| Crystal | Space group | System | Theory | Remark | E_f [eV per atom] | experiment |
|---|---|---|---|---|---|---|
| CuGaF4 | Cmmm | - | PBE+D3(BJ) | - | -1.95 | - |
| ScGaAl2N4 | P3m1 | - | MACE-MPA-0 (machine-learned potential) | - | -1.23 | - |
| monoclinic LuAlGa2O6 | Cm | - | MACE-MPA-0 (machine-learned potential) | doubtful | -2.69 | - |
| Sr2Hg4CdAl | R-3m | - | DFT-PBE | - | -0.32 | - |
| cubic perovskite CsHgF3 | Pm-3m | - | PBE+D3(BJ) | doubtful: it includes the strain energy of another functional's geometry | -2.07 | - |
| orthorhombic Co3NiSi8 | Pmmm | - | revPBE | doubtful: it includes the strain energy of another functional's geometry | -0.40 | - |
| monoclinic In6Se5S | Cm | - | r2SCAN+D3(BJ) | - | -0.68 | - |
| monoclinic ordered Ta0.5Nb0.5Bi | Cm | - | DFT-PBE | - | 0.44 | - |
| monoclinic AlB5N5Sb | Cm | - | PBE+D3(BJ) | - | -0.77 | - |
| NaLiS2 | P3m1 | - | PET-OMat-S (machine-learned potential) | - | -0.86 | - |
| InGaP2 | R-3m | - | DFT-PBEsol | - | -0.04 | - |
| Zn3CTe | Pmmm | - | rSCAN | doubtful: it includes the strain energy of another functional's geometry | 0.32 | - |
| Zr3Nb2N5 | R-3m | - | SevenNet-0 (machine-learned potential) | - | -1.41 | - |
| rhombohedral bismuth sulfide | R-3m | - | PBE+D3(BJ) | - | -0.47 | Bi2S3 (orthorhombic, Pnma): formation enthalpy -143.1 kJ/mol (298 K) |
| orthorhombic FeMnB | Fmmm | - | DFT-PBE | - | -0.33 | - |
| monoclinic ordered PbGeS1.5Se1.5 | C2/m | - | DFT (LDA) | doubtful: it includes the strain energy of another functional's geometry | -0.24 | - |
| defect chalcopyrite manganese thiogallate | - | FM spin arrangement | rSCAN | doubtful: it includes the strain energy of another functional's geometry | -0.92 | - |
| Li4CuFeO4 | P2/m | - | DFT-PBE | - | -1.44 | - |
| ZnGeH6 | Imma | - | DFT-PBE | - | 0.32 | - |
| Ga5AlN6 | Pm | - | PET-OMat-S (machine-learned potential) | - | -0.67 | - |
| tetragonal YIn2GaN4 | I4/mmm | - | DFT-PBEsol | - | -0.40 | - |
| TaSiC2 | P3m1 | - | DFT-PBEsol | - | 0.00 | - |
| monoclinic SiZr2TiO8 | C2/m | - | DFT-PBE | doubtful: it includes the strain energy of another functional's geometry | -2.96 | - |
| MgHf2O5 | Cmcm | - | DFT-PBE | doubtful: it includes the strain energy of another functional's geometry | -3.24 | - |
| hexagonal molybdenum monoarsenide | P63/mmc | - | DFT (LDA) | doubtful: it includes the strain energy of another functional's geometry | -0.22 | - |
| CuInS2 | R3m | - | DFT-PBEsol | doubtful: it includes the strain energy of another functional's geometry | -0.45 | CuInS2 (I-42d): formation enthalpy -222 kJ/mol, or -0.574 eV per atom (give or take 0.034, from 902 to 1,110 K, by Knudsen-cell mass spectrometry) |
| orthorhombic PbCdTe2 | Imma | - | MS2 | doubtful: it includes the strain energy of another functional's geometry | -0.31 | - |
| trigonal InGa4AlN6 | P3m1 | - | PET-MAD-S 1.6 (machine-learned potential) | - | -0.69 | - |
| orthorhombic cadmium orthovanadate | Pmc21 | - | PBE+U | - | -1.95 | - |
| tetragonal Mg2SnZrS2O4 | I4/m | - | MACE-MPA-0 (machine-learned potential) | - | -1.74 | - |
| 15R-silicon carbide | - | - | PBE+D4 | - | -0.33 | formation enthalpy -65.6 kJ/mol (15R, 298 K) |
| LiNbO3-type lithium tantalate | - | - | DFT-PBEsol | - | -2.79 | formation enthalpy -2.935 eV/atom (rhombohedral, powder, 298 K, oxide melt solution calorimetry with thermochemical cycle) |